DFT results

r2SCAN0 predicts that a Ta dopant on a Cu site in 2H-cuprous aluminate (P63/mmc, no. 194) (with 12.5% tantalum) has a calculated largest eigenvalue gap in the neighborhood of the Fermi level of 0.950 eV, a calculated occupied-unoccupied gap of 0.950 eV, a net μ_spin per cell of 1.997 μB and a maximum local spin moment of 1.128 μB.
DD-RSH-CAM gives monoclinic barium tungstate (C2/c, no. 15) a calculated largest eigenvalue gap in the neighborhood of the Fermi level of 8.336 eV and a calculated occupied-unoccupied gap of 8.336 eV.
DD-PBE0 gives rhombohedral ordered Sc0.5Ga0.5N (R-3m, no. 166) a calculated largest eigenvalue gap in the neighborhood of the Fermi level of 2.233 eV and a calculated occupied-unoccupied gap of 2.233 eV.
r2SCAN+D3(BJ)-ATM predicts that the neutral Ag vacancy in orthorhombic KAgO2 (Pmmm, no. 47) (supercell of 32 atoms) has a calculated largest eigenvalue gap in the neighborhood of the Fermi level of 0.288 eV and a calculated occupied-unoccupied gap of 0.243 eV.
DD-r2SCANH gives Ca2LaNbO6 (R3) a calculated largest eigenvalue gap in the neighborhood of the Fermi level of 6.370 eV and a calculated occupied-unoccupied gap of 6.370 eV.
M06-HF predicts that a Sb dopant on an As site in tetragonal CuAl3As2Se2 (P-4m2, no. 115) (substituted fraction x = 1/8) has a calculated largest eigenvalue gap in the neighborhood of the Fermi level of 6.387 eV and a calculated occupied-unoccupied gap of 6.387 eV.
HSE06 hybrid DFT predicts that a H dopant on an O site (site 4 of 5) in X1-lanthanum oxyorthosilicate (substituted fraction x = 1/40) has a calculated largest eigenvalue gap in the neighborhood of the Fermi level of 4.788 eV, a calculated occupied-unoccupied gap of 1.250 eV, a net μ_spin per cell of 1 μB and a maximum local spin moment of 0.079 μB. Experiment gives La2SiO5 (P21/c) an optical gap of 4.94 eV (undoped, indirect Tauc plot, diffuse reflectance).
HSE06 hybrid DFT gives a Re dopant on a Si site in C-type lutetium pyrosilicate (substituted fraction x = 1/6) a calculated largest eigenvalue gap in the neighborhood of the Fermi level of 2.915 eV, a calculated occupied-unoccupied gap of 2.178 eV and a net μ_spin per cell of 1 μB. Measurements on undoped Lu2Si2O7 (C2/m) find an optical gap of 7.15 eV (10 K, exciton peak in synchrotron VUV luminescence excitation).
HISS predicts that Si substituting for Ge in Sr3GeO (Imma) (1 in 8) has a calculated largest eigenvalue gap in the neighborhood of the Fermi level of 0.855 eV and a calculated occupied-unoccupied gap of 0.855 eV.
HSE06 hybrid DFT predicts that a neutral Ge antisite on the Si site in orthorhombic ordered Sn0.25Si0.25Ge0.5 (Pmc21, no. 26) (supercell of 32 atoms) has a calculated largest eigenvalue gap in the neighborhood of the Fermi level of 0.331 eV and a calculated occupied-unoccupied gap of 0.331 eV.
GW (G0W0@r2SCAN) predicts that a Pt dopant on a Ge site in post-perovskite magnesium metagermanate (Cmcm, no. 63) (substituted fraction x = 1/6) has a calculated largest eigenvalue gap in the neighborhood of the Fermi level of 4.857 eV and a calculated occupied-unoccupied gap of 4.857 eV. Measurements on undoped MgGeO3 (Pbca) find an optical gap of 5.68 eV (polycrystal, 295 K, diffuse reflectance).
r2SCAN meta-GGA gives Pt substituting for Si (6-fold site) in γ-Si3N4 (Fd-3m) (4.17% Pt) a calculated largest eigenvalue gap in the neighborhood of the Fermi level of 3.707 eV and a calculated occupied-unoccupied gap of 3.707 eV. As measured, undoped Si3N4 (cubic spinel, Fd-3m) has a band gap of 4.8 eV (powder, soft X-ray absorption and emission spectroscopy).
GGA-PBEsol gives Al substituting for Cd in AgCd2GaS4 (I-42m) (1 in 8) a calculated largest eigenvalue gap in the neighborhood of the Fermi level of 0.934 eV and a calculated occupied-unoccupied gap of 0.000 eV. In experiments on AgCd2GaS4 (orthorhombic), the optical gap is 2.15 eV (300 K, n-type).
DD-RSH-CAM predicts that the neutral O vacancy (site 1 of 2) in orthorhombic K2AuAgO4 (Amm2, no. 38) (supercell of 32 atoms) has a calculated largest eigenvalue gap in the neighborhood of the Fermi level of 3.093 eV and a calculated occupied-unoccupied gap of 3.093 eV.
GGA-PBEsol gives a neutral B antisite on the Al site in orthorhombic Ga3Al2B3P8 (P222, no. 16) (supercell of 32 atoms) a calculated largest eigenvalue gap in the neighborhood of the Fermi level of 0.724 eV and a calculated occupied-unoccupied gap of 0.724 eV.
HSE06 hybrid DFT predicts that Cs2RhF4Cl2 (I4/mmm) (remark: doubtful) has a calculated largest eigenvalue gap in the neighborhood of the Fermi level of 2.015 eV.
DD-PBE0 gives the neutral N vacancy (site 6 of 8) in monoclinic ordered In0.75Ga0.125Al0.125N (Pm, no. 6) (supercell of 32 atoms) a calculated largest eigenvalue gap in the neighborhood of the Fermi level of 1.241 eV and a maximum local spin moment of 0.039 μB.
HSE06+D3 predicts that monoclinic As2SSe2 (C2/m, no. 12) has a calculated largest eigenvalue gap in the neighborhood of the Fermi level of 1.134 eV and a calculated occupied-unoccupied gap of 1.134 eV. In experiments on As2SSe2 (amorphous), the optical gap is 1.94 eV.
PBE0+SOC gives a Te dopant on a Se site (site 3 of 5) in monoclinic ordered Cd0.6Hg0.4Se (Cm, no. 8) (substituted fraction x = 1/15) a calculated largest eigenvalue gap in the neighborhood of the Fermi level of 1.204 eV and a calculated occupied-unoccupied gap of 1.204 eV.
DD-r2SCANH gives a N dopant on a P site in tetragonal ordered In0.25Ga0.75P0.5As0.5 (P-4m2, no. 115) (substituted fraction x = 1/8) a calculated largest eigenvalue gap in the neighborhood of the Fermi level of 0.937 eV and a calculated occupied-unoccupied gap of 0.937 eV.
TPSSh gives Li2YBiTe4 (P2/m) a calculated largest eigenvalue gap in the neighborhood of the Fermi level of 1.836 eV and a calculated occupied-unoccupied gap of 1.836 eV.
RS-DDH predicts that a neutral O interstitial in InAlP2 (Pmm2) (24-atom cell) has a calculated largest eigenvalue gap in the neighborhood of the Fermi level of 2.049 eV and a calculated occupied-unoccupied gap of 2.049 eV. In the lab, Al0.5In0.5P (alloy, F-43m) shows a smallest direct gap of 2.61 eV (film, 6e+17 carriers per cm³, p-type cladding layer in laser structure, photoreflectance).
r2SCAN meta-GGA gives a neutral As vacancy in GaAl3P3As (Pm) (32-atom cell) (remark: doubtful: the moment doesn't fit the electron count, so bands are partly filled on this k-mesh) a calculated largest eigenvalue gap in the neighborhood of the Fermi level of 0.805 eV and a calculated occupied-unoccupied gap of 0.000 eV.
HSE06 hybrid DFT predicts that an I dopant on a Se site (site 3 of 4) in a sheet of PtSSe (substituted fraction x = 1/12) has a calculated largest eigenvalue gap in the neighborhood of the Fermi level of 1.586 eV and a calculated occupied-unoccupied gap of 0.000 eV.